Calculated properties

We ran DFT-PBEsol on the (001) surface of Rb4KI5 (space group I4/mmm) (18.1 Å film) and found that its calculated band-gap energy is 3.87 eV.

When a two-dimensional crystal of MnTe₂S₆ (space group No. 12) (2-layer slab) is calculated with DFT-r2SCAN, the highest spin moment of any atom is 3.046 μB.

As measured, YAlO3 (Pnma) has a bulk modulus of 204 GPa (room-temperature measured value quoted from Poirier). We ran DFT-PBEsol on YAlO₃ (space group No. 26) and found that its K_0 is 139 GPa.

When a two-dimensional crystal of SnTeS₄ (space group No. 31) (2-layer slab) is calculated with r²SCAN+D3(BJ) (remark: doubtful), the CBM effective mass is 0.44 m0.

We ran SevenNet-l3i5 (machine-learned potential) on Au substituting for Ir (Au_Ir) in TiIr₂Al₈ (space group No. 71) (on 1 of 6 sublattice sites) and found that its ΔE_sub is 2.16 eV.

We ran DFT-r2SCAN on a (001) film of Y2NiSi2 (about 9 Å thick (on the ordered crystal's own axes), with Lu for the outermost Y) and found that its WF is 3.39 eV.

We ran optPBE-vdW on Pt₄NiCu₅ (space group No. 12) (remark: doubtful: it includes the strain energy of another functional's geometry) and found that its formation energy per atom is -0.08 eV atom⁻¹.

We ran DFT-r2SCAN on N substituting for O (4-fold site) in FeCu3O6 (space group Cmmm) (1 in 18) (remark: not the ground state; doubtful) and found that its ΔE_sub is 3.03 eV.

When the (11-20) surface of Mo2CoNiSi2 (space group R3m) (7.7 Å film) is calculated with DFT-r2SCAN, the ⟨d_NN⟩ is 2.323 angstrom, the height difference between the highest and lowest nuclei in the film is 6.042 angstrom and the minimum atomic pair distance r_min is 2.248 angstrom.

When a (100)-oriented surface of WTiSi₂ (space group No. 31) (7.9-Å-thick slab) is calculated with DFT (LDA), the electronic DOS in a window of about ±0.2 eV centered on the Fermi energy is 0.760 states/eV per atom.

When a (110)-oriented surface of MgSc₄Al₅ (space group No. 123) (8.9-Å-thick slab) is calculated with HSE12s (remark: doubtful: it includes the strain energy of another functional's geometry), the surface energy is 1.15 J/m2.

We ran PET-OMat-S (machine-learned potential) on a neutral Al-on-La antisite defect (Al_La) in LaY₂AlC (space group No. 123) (40-atom supercell, referenced to the pure elements) and found that its E_f is 0.90 eV.

When La6Cu3Zn10In2Ga9 (space group P1) (middle pair) is calculated with PET-MAD-S 1.6 (machine-learned potential), the E_int of the pair (< 0 for attraction) is 0.210 eV.

We ran DFT-PBEsol on Ru substituting for Co (Ru_Co) in BaLa₂Co (space group No. 160) (on 1 of 7 sublattice sites) and found that its electronic DOS in a window of about ±0.4 eV centered on the Fermi energy is 1.021 states/eV per atom.

When Mo substituting for Cu (Mo_Cu) in orthorhombic Cu₂GeSe₃ (doped with 10% molybdenum) is calculated with DFT-r2SCAN, the length of lattice vector a is 4.049 angstrom, the lattice parameter b is 11.81 angstrom, the cell parameter along the c axis is 5.534 angstrom, the average of the 4 shortest interatomic distances from the doping site is 2.402 angstrom and the volume change per atom is 2.264 %.

When Rb₂K₂LiAgAs₂ (space group No. 2) is calculated with DFT-HSE06 (remark: doubtful: it includes the strain energy of another functional's geometry), the mixing enthalpy with respect to P21/m RbKLiAs and P21/m RbKAgAs is -9.835 meV/atom.